Calculated properties

## zinc-blende AlP (space group F-43m), +2.25% shear strain between [110] and [001]
r²SCAN results
calculated band gap: 1.82 eV
observed: unstrained AlP (F-43m): band gap = 2.45 eV (300 K, indirect)

## CaS (space group Fm-3m), on the lattice of SrS
GW (G0W0@LDA) results
calculated band gap: 4.47 eV
observed: unstrained CaS (Fm-3m): band gap = 4.43 eV (roughly, an indirect gap between Γ and X, at an unstated temperature)

## Ga2AlAs2Bi (space group I-4m2)
PBE results
bulk modulus: 52 GPa

## LiInS2 (space group Pna21)
r²SCAN results
volume: 22.9 Å³ per atom
observed: volume = 22.43 Å³/atom (diffraction)